Computed values

With r²SCANh+SOC, we obtain for Tl4HgP4Te (space group R3m) a computed band-gap energy of 0.15 eV.

With LDA, we obtain for Ti5In4Ga (space group P4/mmm) a computed band-gap energy of 0.00 eV.

With HSE06, we obtain for AlInS2 (space group R-3m) a computed band-gap energy of 0.00 eV.

Calculations on PtRhMo4 (space group F-43m) (in the Cr4RhPt lattice) with TM yield a computed band-gap energy of 0.00 eV.

In experiments on NbCuO3 (phase not stated), the band gap is 2.0 eV (approximate). With HSE06, we obtain for NbCuO3 (space group R-3) a computed band-gap energy of 2.37 eV.

With HSEsol, we obtain for CrMnAs2 (space group Pmn21) (-0.5% biaxial strain in the (100) plane) (remark: doubtful: it relaxed to a cell whose proportions differ from the given one's by over 8%) a computed band-gap energy of 0.00 eV.

Calculations on SnSc3C2 (space group P63/mmc) with r²SCAN+D3(BJ) yield a computed band-gap energy of 0.00 eV.

Calculations on TaPCl (space group Cm) (+1% isotropic strain within the (001) plane) with vdW-DF-C09 yield a computed band-gap energy of 0.00 eV.

Calculations on PbBF5 (space group Pmn21) (in the BaBF5 lattice) with r²SCAN yield a computed band-gap energy of 5.95 eV.

With WC, we obtain for Pd2Al (space group P63/mmc) a computed band-gap energy of 0.00 eV.

Calculations on SbAsTe3 (space group Pm) (Pm chemical order, 67% hetero-pairs) with HSE06 yield a computed band-gap energy of 0.24 eV.

With HSE06, we obtain for SnPd5Mg (space group P4/mmm) a computed band-gap energy of 0.00 eV.

Experimentally, unstrained CrSi (P213) has a band gap of 0 eV (metallic, no gap). With HSE06, we obtain for B20 chromium monosilicide (uniaxially strained by -4.5% along [110]) a computed band-gap energy of 0.00 eV.

With r²SCAN, we obtain for Ir2VTa (space group P4/mmm) (P4/mmm chemical order, 100% hetero-pairs) a computed band-gap energy of 0.00 eV.

With HSE06, we obtain for InGaBi2 (space group I-42d) a computed band-gap energy of 0.00 eV.

Calculations on HgAg2GeSe3Te (space group Cm) with HSE06 yield a computed band-gap energy of 0.37 eV.

Calculations on Ba4Pd4Li3AuZn4 (space group R3m) with r²SCAN yield a computed band-gap energy of 0.00 eV.

Calculations on AuPdHf (space group I4mm) with r²SCAN+rVV10 yield a computed band-gap energy of 0.00 eV.

In experiments on ZrSe2 (P-3m1), the band gap is 1.2 eV. Calculations on zirconium diselenide (space group R-3m) with HSE06+D3(BJ) yield a computed band-gap energy of 0.93 eV.

With HSE06, we obtain for Zr4CN3 (space group Cmmm) a computed band-gap energy of 0.00 eV.

With LDA, we obtain for NaNbTe2 (space group P-6m2) a computed band-gap energy of 0.31 eV.

Calculations on AgC2Se2O6F6 (space group P-1) (in the AgC2S2O6F6 lattice) with PBEsol+D3(BJ) yield a computed band-gap energy of 0.00 eV.

Calculations on SnPb3S2Se2 (space group Pmm2) with vdW-DF-C09 (remark: doubtful: the gap is so narrow that the bands may be crossed or inverted) yield a computed band-gap energy of 0.05 eV.

Calculations on Nb2Hf2B3 (space group C2/m) (+2% isotropic strain within the (001) plane) with PBEsol yield a computed band-gap energy of 0.00 eV.

With sX-LDA, we obtain for Li2BeSiTe4 (space group P1) (+3% biaxial strain in the (001) plane) a computed band-gap energy of 0.90 eV.

Calculations on CH2P4 (space group P1) with LDA yield a computed band-gap energy of 1.65 eV.

Measurements on BiRbS2 (R-3m) find a band gap of 1.36 eV (300 K, thermal gap). Calculations on BiRbS2 (space group R-3m) with HSE06 yield a computed band-gap energy of 2.09 eV.

With HSE12s, we obtain for Ag2IrBr6 (space group Fm-3m) (on the lattice of K2IrBr6) a computed band-gap energy of 0.00 eV.

Calculations on NbWMoS6 (space group Cm) with optPBE-vdW yield a computed band-gap energy of 0.00 eV.

With mBEEF, we obtain for In2Ca3O6 (space group I4/mmm) a computed band-gap energy of 1.66 eV.

With GW (G₀W₀@r²SCAN), we obtain for ordered BCl0.5Br2.5 (space group Pm) a computed band-gap energy of 6.98 eV.

Calculations on AlCu5Ni6 (space group Immm) (uniaxially strained by +1% along [010]) with PBEsol yield a computed band-gap energy of 0.00 eV.